trigonal ordered W0.5Mo0.5SSe [P3m1, trigonal] / PBE0@PBE / computed smallest direct gap 2.799 eV [experiment: W0.5Mo0.5SSe (alloy, P63/mmc): optical gap = 1.74 eV (nanostructure, UV-Vis absorbance)]
KLiNb2O6 [R3m], +1.6% biaxial strain in the (0001) plane, other dimensions held / HSE06@PBE / computed smallest direct gap 3.918 eV
orthorhombic ordered GeS0.5Se0.5 [Pmn2_1, orthorhombic] / GW (G₀W₀@PBE) / computed smallest direct gap 1.578 eV [experiment: GeS0.5Se0.5 (alloy, Pnma): smallest direct gap = 1.38 eV (polarised absorption and photoreflectance)]
Rb2LiInCl6 [P4/mmm], on the lattice of Cs2LiInCl6 / DFT-PBEsol / computed smallest direct gap 1.484 eV